AlSeO₃F [P3, no. 143] / HSE06 hybrid DFT / theoretical least direct gap: 6.66 eV
ScNaS₂ [R-3m, no. 166], carriers: holes / a model fitted to full electron-phonon transport (PBEsol, on bands fitted to HSE06's, with spin-orbit coupling) / best power factor with holes, as a mean over directions, by a model fitted to full matrix elements: 4.7 μW/(cm K²)
TcMoTi₂ [Fm-3m, no. 225] / DFT (PBEsol) / net magnetic moment: 0.00 μB per atom
cesium magnesium chloride [P6₃/mmc, no. 194] / HSE06 hybrid DFT / theoretical least direct gap: 6.80 eV [observed: band gap = 8.5 eV]
Al₂LuGeSi [P3m1, no. 156] / r2SCAN meta-GGA / density: 5.59 g/cm³ / energy above competing phases: 12 meV/atom / cohesive energy: 4.39 eV/atom / states at Fermi level: 0.27 per eV per atom
Zn₃Ta [Pm-3m, no. 221] / r2SCAN meta-GGA / share of sunlight that a flat surface absorbs: 50 % / plasmonic quality −ε1/ε2 at 633 nm: 0.00 / reflectance at 633 nm: 38 %
Na4Te3 [I-43d] / r2SCAN+rVV10 / largest atomic moment: 0.46 μB / magnetisation: 0.12 T / size of the spin polarisation at Fermi level: 80 % / lead of parallel spins over the best other order: 14 meV per magnetic atom
RhRuCaP₂ [P4/nmm, no. 129] / r2SCAN meta-GGA (remark: the magnetic order is undecided) / largest atomic moment: 0.31 μB / magnetisation: 0.06 T / size of the spin polarisation at Fermi level: 29 % / lead of parallel spins over the best other order: 0.0 meV per magnetic atom
ZrHCl₂ [Cmcm, no. 63] / r2SCAN+rVV10 / volume: 22.8 Å³ per atom
PaYBa₂O₆ [Fm-3m, no. 225] / r2SCAN+rVV10 / lowest optical vibration at Γ: -155 cm⁻¹ / highest vibration at Γ, with the longitudinal shift: 793 cm⁻¹
NaC₈ [P6/mmm, no. 191] / r2SCAN meta-GGA / theoretical band gap: 0.00 eV
Nb2ReRh [Fm-3m] / r2SCAN meta-GGA / largest atomic moment: 0.57 μB / magnetisation: 0.00 T / size of the spin polarisation at Fermi level: 0.0 % / lead of parallel spins over the best other order: -17.2 meV per magnetic atom
Pb₂CaP₂ [P6₃/mmc, no. 194] / HSE06 hybrid DFT / theoretical band gap: 0.53 eV
BiLiSe₂ [P3m1, no. 156] / HSE06 hybrid DFT / theoretical least direct gap: 2.03 eV
ThYP₂ [P4/mmm, no. 123] / DFT (PBEsol) / resistivity at 300 K of a square wire 8 nm wide, with spin-orbit coupling: 26.9 μΩ cm
GaRuMoV [F-43m, no. 216], wavelength: 633, thickness: 10 / PBEsol, for the best-conducting or the mean polarisation / energy of the lowest plasmon for the best-conducting or the mean polarisation: 19.20 eV